Calculations on Mo3Se8V (No. 187) with HSE06 yield a density of states N(E) averaged over approximately E_F ± 0.4 eV of 0.041 states/eV per atom, a spin polarisation of the electronic states near the Fermi level of 27.59 % and a maximum local spin moment of 1.250 μB. Calculations on H_i^0 in F6NaSrV (No. 149) (relative to the pure elements, supercell of 27 atoms) with r²SCAN yield a defect formation enthalpy ΔH_f of 1.94 eV. With HISS, we obtain for Cd15NaO16 (No. 229) a density of states N(E) averaged over approximately E_F ± 0.4 eV of 0.384 states/eV per atom. Calculations on Te_Ca in fluorite calcium fluoride (1 of 8 replaced) with PBE0-1/3 yield a calculated occupied-unoccupied gap of 4.122 eV, a total spin moment m_s of the cell of 2 μB and a maximum local spin moment of 0.642 μB. Calculations on Hg substituting for Ga in Li8Rh4AlGa3 (P-43m) (1 in 6) with optB88-vdW (remark: doubtful: it includes the strain energy of another functional's geometry) yield a substitutional energy of 1.02 eV. With r²SCAN, we obtain for Cd6SSe3Te2 (No. 6) a length of lattice vector a of 7.632 Å, a cell parameter along the b axis of 4.406 Å and a unit-cell parameter c of 10.80 Å. With BLYP, we obtain for the (11-20) surface plane of BaO6PdSb (No. 149) (5.3 Å thick) a density of states N(E) averaged over approximately E_F ± 0.2 eV of 0.653 states/eV per atom. Calculations on the (110) surface plane of Ta5W4 (No. 139) (6.8 Å thick) with HISS yield a calculated VBM–CBM gap of 0.00 eV. With BEEF-vdW, we obtain for NbTaTe8Zr2 (No. 164) a density of states N(E) averaged over approximately E_F ± 0.4 eV of 0.516 states/eV per atom. With r²SCAN, we obtain for Zn_Cd^0 (next to 4 S) in Cd2S6SeZn5 (No. 160) (relative to the pure elements, supercell of 42 atoms) a defect formation enthalpy ΔH_f of -0.50 eV. With vdW-DF-cx, we obtain for Va_Pt^0 in IrPt2S6 (No. 12) (relative to the pure elements, supercell of 27 atoms) (remark: doubtful: it includes the strain energy of another functional's geometry) a defect formation enthalpy ΔH_f of 2.96 eV. Calculations on CdO6Sb2 (No. 162) with vdW-DF yield a calculated largest E_g near the Fermi energy of 1.713 eV and a calculated occupied-unoccupied gap of 1.713 eV. When CdO6Sb2 (P-31m) is measured, the optical gap is 3.48 eV (at an unstated temperature, from a diffuse-reflectance Tauc plot, on a powder). Calculations on P_Sb in Cu3Sb4Y3 (No. 220) (1 of 16 replaced) with TPSSh yield a calculated largest E_g near the Fermi energy of 0.732 eV and a calculated occupied-unoccupied gap of 0.732 eV. Calculations on Ir substituting for Co (next to 8 Si) in MoCo3Si5 (I-4m2) (1 in 12) with PBEsol yield a density of states N(E) averaged over approximately E_F ± 0.4 eV of 0.293 states/eV per atom. Calculations on Ni substituting for Cu (8-fold site) in Ag5Cu4 (I4/mmm) (25% Ni) with HSE06 yield a density of states N(E) averaged over approximately E_F ± 0.4 eV of 0.253 states/eV per atom. With PET-OMat-S (machine-learned potential), we obtain for In_Si in Cu2SSe2Si (No. 36) (1 of 6 replaced) a substitutional energy of -0.25 eV. Calculations on a sheet of NbS4Se2Sn2 (No. 12) (number of layers: 2) with rVV10 yield a density of states N(E) averaged over approximately E_F ± 0.2 eV of 0.241 states/eV per atom. With PBEsol, we obtain for Zr_Ta in L12 Ir3Ta (1 of 8 replaced) a density of states N(E) averaged over approximately E_F ± 0.4 eV of 0.444 states/eV per atom. Calculations on the (10-10) surface of Mg3Y3Ir2Au (P-62m) (19.1 Å film) with v2-sregTM yield a density of states N(E) averaged over approximately E_F ± 0.2 eV of 0.621 states/eV per atom. Calculations on CNS2Y4 (No. 10) with HSE06 yield a calculated VBM–CBM gap of 0.00 eV. With r²SCAN, we obtain for Ru_Pt in B20 AlPt (1 of 16 replaced) a length of lattice vector a of 4.875 Å, an average bond length at the dopant site (7 nearest neighbors) of 2.579 Å and a relative change in volume per atom of -0.212 %. With TPSS, we obtain for Va_Sn^0 (site 1 of 6) in ordered Sn0.6Ge0.1Si0.3 (No. 160) (simulation box of 30 atoms) (remark: doubtful: a label or description may not fit the structure that was computed) a density of states N(E) averaged over approximately E_F ± 0.4 eV of 0.270 states/eV per atom. Calculations on Va_Ga^0 (4-fold site) in AsGa4In2N5 (No. 143) (simulation box of 36 atoms) with PBEsol (remark: doubtful: the moment doesn't fit the electron count, so bands are partly filled on this k-mesh) yield a total spin moment m_s of the cell of 2.884 μB and a maximum local spin moment of 0.451 μB. Calculations on C2MgN4Zn (No. 10) with G0W0+BSE yield a n(589 nm) with excitonic effects of 1.951. With HSE06, we obtain for Si_Sn (site 2 of 2) in AgSb3Sn2 (No. 9) (1 of 12 replaced) a density of states N(E) averaged over approximately E_F ± 0.4 eV of 0.087 states/eV per atom. Calculations on a sheet of Hf5S5Se3Te2 (Cm) (2 layers) with r²SCAN+D3(BJ) yield an E_vac − E_VBM of 5.23 eV. Calculations on the (11-20) surface plane of Hg2Se3Te2Zn3 (No. 160) (6.3 Å thick) with PBEsol yield an E_vac − E_VBM of 5.33 eV. With r²SCAN, we obtain for the (11-20) surface plane of GeNiSr2 (No. 160) (4.2 Å thick) a surface energy γ of 0.70 J/m2. With PBEsol, we obtain for the (010) surface plane of Co2NiPt6 (No. 69) (22.5 Å thick) a surface energy γ of 1.99 J/m2. With HSE06, we obtain for Y_In^0 (site 1 of 2) in Br6In2KY (No. 146) (simulation box of 30 atoms) a calculated largest E_g near the Fermi energy of 2.091 eV, a calculated occupied-unoccupied gap of 0.061 eV, a total spin moment m_s of the cell of 2 μB and a maximum local spin moment of 0.458 μB. With r²SCAN, we obtain for Va_Hf^0 (site 3 of 3) in C2Hf3MoSi2 (No. 156) (simulation box of 32 atoms) a density of states N(E) averaged over approximately E_F ± 0.4 eV of 0.377 states/eV per atom. With HSE06, we obtain for Sc_La^0 in InLaMgSc (No. 216) (simulation box of 32 atoms) a density of states N(E) averaged over approximately E_F ± 0.4 eV of 0.593 states/eV per atom.